First-principles data

According to PBEsol, orthorhombic AlGa₂N₃ (Cmc2₁) has an a-axis lattice constant of 3.158 Å, a unit-cell parameter b of 16.40 Å, a lattice parameter c of 5.127 Å, a ρ_calc of 5.216 g/cm3, a mean nearest-neighbor separation of 1.909 Å and a shortest Al–X distance (X in the first shell) of 1.887 Å.

According to PBEsol, rhombohedral CuOSSc (R3m) (keeping the CuInOS lattice) has a calculated electronic band gap of 0.65 eV.

According to LAK, cubic AlNi₃ (Fm3̄m) (external pressure of 6 GPa) has a density of states N(E) averaged over approximately E_F ± 0.2 eV of 0.696 states/eV per atom and an average electron speed at the Fermi level of 3.085 10⁵ m/s.

At the LDA level, Cd3SeTe2 (P3m1) shows a softest optical mode frequency at q = 0 (negative if unstable) of 28.36 1/cm.

At the PBEsol level, orthorhombic FeNa₂O₃ (Cmc2₁) (+1% isotropic strain within the (001) plane) shows a largest local spin magnetic moment μ_spin of 2.607 μB, a strain energy E_s of 0.708 meV per atom and a mean in-plane stress (negative in compression) of 0.921 GPa.

When ZnS (F-43m) is measured, the volume is 19.78 Å³/atom (diffraction). According to PBE+D3(BJ), zinc-blende ZnS (F-43m) has a volume per atom of 19.5 Å3/atom.

According to SCAN, trigonal ordered HfW₀.₅Mo₁.₅N₃ (P3m1) (-1.5% isotropic strain within the (0001) plane) has a density of states N(E) averaged over approximately E_F ± 0.4 eV of 0.327 states/eV per atom.

According to MACE-MPA-0 (machine-learned potential), SnZn3O4 (P3m1) has a softest optical mode frequency at q = 0 (negative if unstable) of 33.11 1/cm.